DFT results

orthorhombic KPbF₂Br (space group Cmcm), (100) slab, film thickness 5.9 Å by HISS -> calculated minimum direct band gap 5.397 eV
hexagonal MgCdZnS₃ (space group P6₃mc) by HSE03 -> calculated minimum direct band gap 2.616 eV
tetragonal Ag₂GaBS₄ (space group I4̄), (100) slab, film thickness 11.0 Å by hybrid DFT (HSE06) -> calculated minimum direct band gap 2.243 eV
MgC₂, slab model of the (110) surface, ≈14 Å thick, C → Si substitution at the outermost C sites by hybrid DFT (HSE06) -> calculated minimum direct band gap 2.995 eV
orthorhombic MgGaNO (space group Pca2₁) by hybrid DFT (HSE06) -> calculated minimum direct band gap 3.437 eV
trigonal Hf₃S₅Te (space group P31m) by HSE06+D3 -> calculated minimum direct band gap 1.999 eV
double perovskite Ba₂CaWO₆ (space group Fm3̄m), (110) slab, film thickness 11.8 Å by HISS+SOC -> calculated minimum direct band gap 4.584 eV [experimental value: bulk Ba2CaWO6 (I4/m): optical gap = 3.6 eV (at room temperature, from the onset of optical absorption)]
Mg₃Hf₂TiN₆, slab model of the (100) surface, slab thickness of about 13 Å, indexed in the ordered cell, Mg atoms nearest the surface replaced with Zn by DFT (r2SCAN) -> calculated minimum direct band gap 1.435 eV
rhombohedral Ge₄S₂SeTe (space group R3m), (112̄0) slab, film thickness 5.9 Å by hybrid DFT (HSE06) -> calculated minimum direct band gap 1.462 eV
tetragonal Al₃B₂As₅ (space group I4̄m2) by hybrid DFT (HSE06) -> calculated minimum direct band gap 1.286 eV
ScTlGeCl₆, slab model of the (112̄0) surface, slab thickness of about 10 Å, indexed in the ordered cell, Cl atoms nearest the surface replaced with I by DFT (PBEsol) -> calculated minimum direct band gap 2.852 eV
orthorhombic Cd₂SeTe (space group Pmn2₁), (110) slab, film thickness 8.0 Å by HSE06@PBE -> calculated minimum direct band gap 1.740 eV
monoclinic Al₅P₄Sb (space group Cm) by r2SCAN+SOC -> calculated minimum direct band gap 1.092 eV
CdZn2Te3 (space group Imm2), (010) surface, 13.2 Å film by DFT (PBEsol) -> calculated minimum direct band gap 1.420 eV
orthorhombic SiSn (space group Pmna), (100) slab, 4.2 Å film with H-terminated surfaces by hybrid DFT (HSE06) -> calculated minimum direct band gap 2.296 eV
monoclinic Pt₂S₃Se (space group C2/m), atomically thin sheet, 2 layers thick by HSEsol -> calculated minimum direct band gap 2.067 eV
Cd3Zn2SeTe4 (space group I-4m2) by DFT (r2SCAN) -> calculated minimum direct band gap 1.214 eV
rhombohedral Ga₂Al₃As₂Sb₃ (space group R3m), (112̄0) slab, film thickness 8.4 Å by DFT (r2SCAN) -> calculated minimum direct band gap 1.491 eV
monoclinic Ba₅SnS₆ (space group C2/m), (010) slab, film thickness 6.6 Å by DFT-LDA -> calculated minimum direct band gap 1.148 eV
monoclinic La₃CuO₆ (space group P2/m) by r2SCAN+D3(BJ)-ATM -> calculated minimum direct band gap 1.392 eV
monoclinic In₃GaTe₂Se₂ (space group Pm) by HSE06+D3 (remark: doubtful: the cell may not be fully relaxed) -> calculated minimum direct band gap 1.047 eV
cubic NaCaCoH₆ (space group F4̄3m), (110) slab, film thickness 4.9 Å by hybrid DFT (HSE06) -> calculated minimum direct band gap 4.853 eV
monoclinic CsAsH (space group C2/m), (010) slab, film thickness 5.6 Å by HSEsol -> calculated minimum direct band gap 1.331 eV
rhombohedral CaZnPH (space group R3̄m), (112̄0) slab, film thickness 4.0 Å by hybrid DFT (HSE06) -> calculated minimum direct band gap 2.895 eV
cubic SrGeF₆ (space group Fm3̄m), (110) slab, film thickness 14.9 Å by HISS -> calculated minimum direct band gap 8.117 eV
orthorhombic Cd₂HgSeTe₂ (space group Cmc2₁), (010) slab, film thickness 11.7 Å by hybrid DFT (HSE06) -> calculated minimum direct band gap 1.652 eV
SrIn₂SnO₆, slab model of the (112̄0) surface, ca. 11 Å thick, in the ordered crystal's own setting by HSEsol -> calculated minimum direct band gap 3.238 eV
Cs2PoCl2Br4 (space group I4/mmm) by DFT (PBEsol) -> calculated minimum direct band gap 2.900 eV
SrV2O6 (space group C2/m), (010) surface, 7.3 Å film by hybrid DFT (HSE06) -> calculated minimum direct band gap 4.132 eV
Hg2ZnSe3 (space group P3m1) by hybrid DFT (HSE06) -> calculated minimum direct band gap 0.363 eV
monoclinic InGa₂As₂Sb (space group Cm), (010) slab, film thickness 10.5 Å by optPBE-vdW -> calculated minimum direct band gap 0.750 eV
HfSnO4, (001) film, about 10 Å thick (on the ordered crystal's own axes), with Se for the outermost O by HSEsol -> calculated minimum direct band gap 0.855 eV